Computed values

r2SCAN+rVV10 run on SrSnSe2 (R-3m) finished: cell volume per atom = 29.1 Å3/atom
r2SCAN+rVV10 run on LiAgSc2S4 (Imma) finished: cell volume per atom = 18.5 Å3/atom
r2SCAN run on MnFeNi6 (P4/mmm) finished: cell volume per atom = 11.0 Å3/atom
r2SCAN run on KSrBiTeO6 (Pc) finished: cell volume per atom = 14.6 Å3/atom
r2SCAN run on Ti7MoN8 (Fm-3m) finished: cell volume per atom = 9.5 Å3/atom
r2SCAN+rVV10 run on Tl2HgS2 (P-1) finished: cell volume per atom = 27.5 Å3/atom
B3LYP run on LiAl(CN2)2 (Pbcn) finished: cell volume per atom = 10.1 Å3/atom
r2SCAN+U run on TiW18O38 (P3) finished: cell volume per atom = 11.0 Å3/atom
r2SCAN run on Sc2SbO2 (I4/mmm) finished: cell volume per atom = 16.5 Å3/atom
r2SCAN run on In4Se5 (I4/m) finished: cell volume per atom = 25.4 Å3/atom
r2SCANh run on CsCdAlP2 (Cccm) finished: cell volume per atom = 29.0 Å3/atom
HSE06 run on Li2Ca3O4 (R-3m) finished: cell volume per atom = 11.9 Å3/atom
r2SCAN+rVV10 run on Cd2SbI (Pna21) finished: cell volume per atom = 37.0 Å3/atom
r2SCAN run on Ba11InSb3As6 (Iba2) finished: cell volume per atom = 36.9 Å3/atom
r2SCAN run on Tc3O8 (Cmmm) finished: cell volume per atom = 12.8 Å3/atom
r2SCAN run on Na2Nd2TbTe2Se3 (R3m) finished: cell volume per atom = 28.8 Å3/atom
r2SCAN+U run on TlFeO2 (Pnma) finished: cell volume per atom = 16.8 Å3/atom
r2SCAN run on Ni4O5 (I4/m) finished: cell volume per atom = 9.5 Å3/atom
vdW-DF3-opt2 run on Ba3Al2Si3 (R32) finished: cell volume per atom = 30.5 Å3/atom
PBE0 run on hafnium oxide (C2/m) finished: cell volume per atom = 13.1 Å3/atom [measured: HfO2 (P21/c): volume 11.53 Å³/atom (diffraction)]
r2SCAN+rVV10 run on RaHfSe3 (C2/m), spin polarization neglected finished: cell volume per atom = 29.1 Å3/atom
r2SCAN+U run on CdNiPtO4 (P4122) finished: cell volume per atom = 12.1 Å3/atom
r2SCAN run on Zn2SiS2 (Pmn21) finished: cell volume per atom = 19.7 Å3/atom
r2SCAN run on SnGe2Si (I-42d) finished: cell volume per atom = 24.6 Å3/atom